{"formula": "Co3 Fe1", "sg": "P4/mmm, no. 123", "xc": "r2SCAN meta-GGA", "density of states within about 0.2 eV of the Fermi level [states/eV per atom]": 0.713, "mean Fermi velocity [10⁵ m/s]": 3.875, "spin polarisation near the Fermi level [%]": -63.21, "largest spin moment on one atom [μB]": 2.853}
{"formula": "Fe4 O7 Rb1 Sb1", "sg": "P63mc, no. 186", "xc": "PBE+U", "net moment [μB/atom]": 0.00}
{"formula": "Mo1 N2 W1", "sg": "P-6m2, no. 187", "case": "-2% biaxial strain in the (0001) plane", "xc": "PET-MAD-S 1.6 (machine-learned potential)", "remark": "without LO-TO splitting", "top optical phonon [cm-1]": 488}
{"formula": "Ga2Al3P2As3", "sg": "Imm2", "xc": "revPBE+D3(BJ)", "hole mass (harmonic mean over directions) [m_e]": 0.241}
{"formula": "PbSe (lead(II) selenide)", "case": "nanosheet, +1% uniaxial strain in its plane, at right angles to a shortest lattice vector", "xc": "DFT (PBEsol)", "remark": "without LO-TO splitting", "top optical phonon [cm-1]": 171}
{"formula": "O4 Si1 Sn1", "sg": "Cmmm, no. 65", "case": "+1% biaxial strain in the (001) plane", "xc": "SCAN", "mean electron mass [m_e]": 0.28}
{"formula": "C1 N1 V1 W1", "sg": "P2/m, no. 10", "xc": "r2SCAN meta-GGA", "volume [Å³/atom]": 9.5}
{"formula": "Bi4 Ge1 Te7", "sg": "P-3m1, no. 164", "xc": "rVV10", "remark": "without LO-TO splitting", "top optical phonon [cm-1]": 138}
{"formula": "PbAlS2F", "sg": "P4/mmm", "xc": "PET-MAD-S 1.6 (machine-learned potential)", "bulk modulus [GPa]": 93}
{"formula": "In1 N4 Sc3", "sg": "Pm-3m, no. 221", "case": "-2.4% biaxial strain in the (001) plane", "xc": "DFT (PBE)", "remark": "doubtful: the gap is so narrow that the bands may be inverted", "hole mass (harmonic mean over directions) [m_e]": 0.525}
{"formula": "Mg3 Sb1", "sg": "Pm-3m, no. 221", "xc": "LDA (VWN)", "density of states within about 0.2 eV of the Fermi level [states/eV per atom]": 0.391}
{"formula": "Co", "sg": "Fm-3m", "case": "started as fcc", "observed": "Co (cubic close-packed (fcc), nanocrystalline, Fm-3m): ordered moment = 1.8 μB (film, 21.6 nm, for Co, 300 K, SQUID magnetometry)", "xc": "DFT (PBEsol)", "density of states within about 0.2 eV of the Fermi level [states/eV per atom]": 1.125, "mean Fermi velocity [10⁵ m/s]": 3.856, "spin polarisation near the Fermi level [%]": -73.22, "largest spin moment on one atom [μB]": 1.707, "energy relative to the bcc structure [meV/atom]": -95.76}
{"formula": "MoAl5", "sg": "R-3c", "xc": "DFT-LDA", "density of states within about 0.4 eV of the Fermi level [states/eV per atom]": 0.251}
{"formula": "BaTiO3 (barium titanium oxide)", "sg": "Pm-3m, no. 221", "case": "on the lattice of SrTiO3", "xc": "r2SCAN meta-GGA", "remark": "doubtful", "hole mass (harmonic mean over directions) [m_e]": 1.139}
{"formula": "Mg4 O8 Si1 Sn1", "sg": "P3m1, no. 156", "case": "on the lattice of Mg4GeSiO8", "xc": "DFT (PBE)", "hole mass (harmonic mean over directions) [m_e]": 2.866}
{"formula": "SnSe2O6", "sg": "Pa-3", "case": "-0.75% uniaxial strain along [001]", "observed": "unstrained SnSe2O6 (α, cubic, Pa-3): density = 4.534 g/cm³ (single crystal, calculated from X-ray cell)", "xc": "r2SCAN meta-GGA", "density [g/cm³]": 4.446, "mean distance to the nearest neighbour [Å]": 1.750, "shortest distance from O to its first shell of neighbours [Å]": 1.712, "longest distance from O to its first shell of neighbours [Å]": 1.713, "mean transverse strain [%]": 0.294}
{"formula": "S4 Sn1 Ti1", "sg": "P2/m, no. 10", "xc": "r2SCAN+rVV10", "mean distance from the Ti site to its 6 nearest neighbours [Å]": 2.458}
{"formula": "C14 Laves phase TiFe2", "sg": "P63/mmc", "case": "-1.6% biaxial strain in the (0001) plane", "xc": "RPBE", "remark": "doubtful", "net moment [μB/atom]": 0.93}
{"formula": "Zn2SeTe", "sg": "P-6m2", "xc": "DFT (PBEsol)", "density of states within about 0.2 eV of the Fermi level [states/eV per atom]": 0.229, "mean Fermi velocity [10⁵ m/s]": 5.180}
{"formula": "cobalt aluminum oxide spinel", "case": "-3.6% uniaxial strain along [110]", "xc": "rigid-ion Morse (force field)", "energy relative to the unstrained cell [meV/atom]": 9.613, "uniaxial stress, positive in tension [GPa]": -9.386}
{"formula": "Al2 O6 Pb1 Ti1", "sg": "R32, no. 155", "xc": "r2SCAN meta-GGA", "density [g/cm³]": 6.529, "mean distance to the nearest neighbour [Å]": 1.916, "lattice constant a [Å]": 5.226, "lattice constant c [Å]": 13.07, "mean distance from the Ti site to its 3 nearest neighbours [Å]": 1.909}
{"formula": "Al2 B1 Ga1 N4", "sg": "P1, no. 1", "xc": "PET-MAD-S 1.6 (machine-learned potential)", "remark": "doubtful: the cells may differ in a second way, such as a distortion that only some of them made, so their differences needn't come from the stated change", "energy of formation [eV/atom]": -1.15}
{"formula": "Cl1 Ni3 P1 Y2", "sg": "R3m, no. 160", "case": "+1% uniaxial strain along [0001]", "xc": "DFT-LDA", "calculated band gap [eV]": 0.00}
{"formula": "Heusler VMn2Al", "sg": "Fm-3m, no. 225", "xc": "MACE-MPA-0 (machine-learned potential)", "energy of formation [eV/atom]": -0.35}
{"formula": "alpha-MnTe", "sg": "P63/mmc", "case": "-3% biaxial strain in the (0001) plane, other dimensions held", "xc": "DFT-LDA", "remark": "doubtful", "density of states within about 0.2 eV of the Fermi level [states/eV per atom]": 0.297}
{"formula": "WC-type molybdenum monophosphide", "case": "at 10 GPa", "xc": "DFT (PBEsol)", "lowest optical phonon at the zone centre (negative if imaginary) [cm⁻¹]": 432.8}
{"formula": "InGaSe2", "sg": "I222", "xc": "DFT (PBEsol)", "lattice constant a [Å]": 6.470, "lattice constant b [Å]": 7.726, "lattice constant c [Å]": 7.779, "density [g/cm³]": 5.851, "mean distance to the nearest neighbour [Å]": 2.664}
{"formula": "Cu1 H12 N2 O6 Sn1", "sg": "P-1, no. 2", "case": "-3% biaxial strain in the (100) plane", "xc": "PBEsol+D3", "hole mass (harmonic mean over directions) [m_e]": 2.427, "largest spin moment on one atom [μB]": 0.583}
{"formula": "B1 sodium fluoride", "case": "+1% biaxial strain in the (111) plane", "observed": "unstrained NaF (Fm-3m): band gap = 11.5 eV", "xc": "PBE0@PBE", "calculated band gap [eV]": 8.92}
{"formula": "VCoSi", "sg": "Pnma", "case": "+1% biaxial strain in the (001) plane", "xc": "DFT (PBE)", "density of states within about 0.4 eV of the Fermi level [states/eV per atom]": 0.803, "energy relative to the unstrained cell [meV/atom]": 2.630, "mean in-plane stress, positive in tension [GPa]": 3.537}
{"formula": "rock salt sodium bromide", "observed": "formation enthalpy = -1.86 eV/atom (298 K)", "xc": "DFT (PBEsol)", "remark": "doubtful: the reference from which the result counts may be unsound", "energy of formation [eV/atom]": -1.69}
{"formula": "Cd3TeO6 (tricadmium tellurate)", "sg": "P21/c, no. 14", "case": "+2% biaxial strain in the (001) plane", "xc": "DFT (PBEsol)", "mean electron mass [m_e]": 0.16}